First-principles data

KCuH3 [I4/mcm], Ba_K, sublattice concentration 1/8
functional: PBEsol
remark: doubtful
substitution energy E_sub: -1.7 eV

PNbS4 [I-4], (100) surface, film 14.1 angstroms in thickness
functional: PBEsol
remark: doubtful: the cells may differ in a second way, such as a distortion that only some of them made, so their differences needn't come from the stated change
work function φ: 5.6 eV

LiScTe2 [R3m], (11-20) surface, 4.6 Å film
functional: HSE06
calculated VBM–CBM gap: 2.6 eV

Te-I, As_Te, sublattice concentration 1/27
functional: PBEsol+D3(BJ)
remark: doubtful: it includes the strain energy of another functional's geometry
substitution energy E_sub: 0.0 eV

cadmoselite (CdSe), (10-10) surface, film 7.6 angstroms in thickness
functional: MS2
electron affinity χ: 4.2 eV
experimental value: CdSe (P63mc): electron affinity = 4.87 eV (photoemission ionisation energy minus band gap)

ordered Sc0.625Al0.375N [C2/m], V_Al^{0} (site 2 of 2), 32 atoms per supercell
functional: r2SCAN
average outward movement of the atoms coordinating the defect site: 0.149 Å
maximum host-atom displacement: 0.158 Å

ordered Mg0.5Cd0.5S [P3m1], (11-20) surface, film 8.1 angstroms in thickness
functional: r2SCAN+D4
ionization potential: 6.6 eV

TiMoS2Te2 [P3m1]
functional: r2SCAN
electronic DOS in a window of about ±0.4 eV centered on the Fermi energy: 0.360 states/eV per atom

In2AlAs2Sb [P3m1], (11-20) surface, film 8.7 angstroms in thickness
functional: MS2
ionization potential: 5.1 eV

TiCrP [P-62m], Mn_Cr, sublattice concentration 1/9
functional: PBEsol
electronic DOS in a window of about ±0.4 eV centered on the Fermi energy: 0.535 states/eV per atom

ordered Ba0.5Sr0.5Ga1.5Al0.5 [P3m1]
functional: PBEsol
formation energy per atom: -0.4 eV/atom

SnGe2SeTe2 [P3m1], (11-20) surface, film 8.4 angstroms in thickness
functional: HSE06@PBE
ionization potential: 5.0 eV

rock-salt ZrC [Fm-3m]
functional: PBEsol
electronic DOS in a window of about ±0.4 eV centered on the Fermi energy: 0.166 states/eV per atom

HfVO4 [P21/c], (001) surface, film 5.1 angstroms in thickness
functional: PBEsol
largest local magnetic moment (spin contribution): 0.640 μ_B

RuCuAl4 [I422], (100) surface, film 6.0 angstroms in thickness
functional: PBE
work function φ: 4.3 eV

scheelite-type RbTcO4, (001) surface, film 9.8 angstroms in thickness
functional: PBEsol
⟨d_NN⟩: 1.911 Å
slab thickness d between the centres of the outermost atoms: 8.423 Å
shortest nearest-neighbor distance: 1.706 Å

rutile-type SiO2, (110) surface, film 6.0 angstroms in thickness
functional: non-SCC DFTB (tight binding)
specific surface energy: 0.6 J/m²
experimental value: SiO2 (amorphous): mean surface energy = 0.259 J/m² (296 K, surface enthalpy, dried precipitated silica gel, heat of solution calorimetry)

ordered SnS1.75Se0.25 [R3m], P_S (site 2 of 3), sublattice concentration 1/14
functional: PW91
remark: doubtful: it includes the strain energy of another functional's geometry
substitution energy E_sub: 2.0 eV

ordered NbS0.75SeTe0.25 [Cm]
functional: r2SCAN+D3(BJ)
formation energy per atom: -1.0 eV/atom

ordered W0.5Mo0.5S0.5Se1.5 [P3m1], Nb_Mo, sublattice concentration 1/4
functional: PBE+D3(BJ)
calculated largest eigenvalue gap in the neighborhood of the Fermi level: 0.678 eV
calculated E_gap (HOMO-LUMO): 0.000 eV

CrB-type CaSi, (001) surface, film 7.7 angstroms in thickness
functional: PBE
remark: doubtful: it includes the strain energy of another functional's geometry
specific surface energy: 0.8 J/m²

NiZn, (110) film, ~8 Å thick, outermost Zn replaced by Mn
functional: BLYP
electronic DOS in a window of about ±0.2 eV centered on the Fermi energy: 0.598 states/eV per atom
DOS spin polarization near E_F: -20.86 %
largest local magnetic moment (spin contribution): 3.944 μ_B

β-InGaO3, (100) surface, film 6.3 angstroms in thickness
functional: PBEsol
specific surface energy: 0.5 J/m²

SnSi2CGe2 [I-4m2], (100) surface, film 5.5 angstroms in thickness
functional: PBEsol
⟨d_NN⟩: 2.229 Å
slab thickness d between the centres of the outermost atoms: 4.972 Å
shortest nearest-neighbor distance: 1.865 Å

GeSi5 [P3m1], (11-20) surface, H-capped slab of thickness 3.9 Å
functional: PBEsol
ionization potential: 5.0 eV

ordered Ga0.2Al0.8As [Imm2], (100) surface, film 8.1 angstroms in thickness
functional: r2SCAN
ionization potential: 5.6 eV

SnSi5 [P3m1], V_Si^{0} (site 5 of 5), 24 atoms per supercell
functional: PBE0
remark: doubtful
total magnetic moment per cell: 0.500 μ_B
largest local magnetic moment (spin contribution): 0.102 μ_B

In2SbBi [P4mm], sheet, 2-layer-thick film
functional: PBE+D3(BJ)
⟨d_NN⟩: 3.046 Å
height difference Δz between the highest and lowest atoms: 28.09 Å
avg. interlayer spacing: 14.66 Å

NbW [Cmmm]
functional: PBEsol
electronic DOS in a window of about ±0.2 eV centered on the Fermi energy: 0.593 states/eV per atom
mean Fermi velocity ⟨v_F⟩: 7.738 10⁵ m/s

Y3Hf3CoHg2 [Amm2], Y_Hf^{0} (next to 2 Co), 27 atoms per supercell
functional: r2SCAN
electronic DOS in a window of about ±0.4 eV centered on the Fermi energy: 1.019 states/eV per atom

MnCoPtNi, (110) film, ~8 Å thick, indexed on the ordered crystal's axes, outermost Mn replaced by Fe
functional: AM05
electronic DOS in a window of about ±0.2 eV centered on the Fermi energy: 1.062 states/eV per atom
DOS spin polarization near E_F: -44.34 %
largest local magnetic moment (spin contribution): 3.053 μ_B

O2-LiCoO2
functional: MACE-MPA-0 (machine-learned potential)
V/N: 9 Å^3/atom
experimental value: LiCoO2 (R-3m): volume = 8.06 Å³/atom (diffraction)